First-principles data

1. HfSSe, neutral Vac_Se in a sheet, 36-atom supercell, elemental reference states: PET-OMat-S (machine-learned potential) defect formation energy 2.61 eV
2. ordered Ga0.5Al0.5P0.5As0.5 (space group #156), Si_Ga (next to 3 As and 1 P), 1 of 8 replaced: DFT (r2SCAN) lattice constant a 3.935 Å, lattice constant c 12.83 Å, mean distance from the doped site to its 4 nearest neighbours 2.355 Å, change in volume per atom -0.282 %
3. C (space group Fd-3m): DFT (LDA) volume 5.6 Å³ per atom [measured: volume = 5.67 Å³/atom (diffraction)]
4. TiS2 (space group P-3m1): MACE-MPA-0 (machine-learned potential) (remark: doubtful: it includes the strain energy of another functional's geometry) energy of formation -1.24 eV per atom [measured: formation enthalpy = -407 kJ/mol (powder, thermochemical tables of Kubaschewski et al.)]
5. rock-salt MnO (space group Fm-3m), (001) surface, 13.0 Å film: vdW-DF-C09 (remark: not the ground state) net moment 2.31 μB per atom
6. ordered Al0.5In0.5GaS3 (space group #146): PET-OMAD-S (machine-learned potential) shear modulus (Hill average) 32.02 GPa, Young's modulus (Hill average) 85.71 GPa, highest zone-centre vibration of the computed cell 375.5 cm⁻¹, energy of mixing from InGaS3 and AlGaS3 in the R3c structure 2.155 meV/atom, Poisson's ratio (Hill average) 0.338, longitudinal speed of sound in a polycrystal 5.587 km/s
7. TiNiSi2 (space group #31), (100) face, d_slab = 5.7 Å: PET-OMat-S (machine-learned potential) surface energy 1.40 J/m²
8. yttrium niobate (space group #13), (001) face, d_slab = 5.3 Å: HSE06@PBE ionization potential 8.45 eV
9. sodium perrhenate (space group #88): PET-OMAD-S (machine-learned potential) volume 14.0 Å³ per atom
10. PtPd2Ni3Si3 (space group #38), (010) face, d_slab = 5.3 Å: DFT-PBEsol density of states within about 0.2 eV of the Fermi level 0.320 states/eV per atom
11. ordered In0.5Ga0.5N (space group #122), Pb_Ga, 1 of 8 replaced: DFT (r2SCAN) substitution energy 3.60 eV
12. Ni2Al5 (space group R-3m): PET-OMat-S (machine-learned potential) (remark: without LO-TO splitting) top optical phonon 364 cm⁻¹
13. ordered In0.5Ga0.5As0.5Sb0.5 (space group #156), (11-20) face, d_slab = 4.4 Å: DFT-PBEsol (remark: doubtful: it includes the strain energy of another functional's geometry) surface energy 0.44 J/m²
14. NiAsP (space group #29): DFT-PBEsol density of states within about 0.4 eV of the Fermi level 0.230 states/eV per atom
15. MoSeTe (space group #12), freestanding sheet, thickness 1 layer: rev-vdW-DF2 ionization potential 5.21 eV
16. Na6ZnSn2 (space group #12): DFT (r2SCAN) density of states within about 0.4 eV of the Fermi level 0.102 states/eV per atom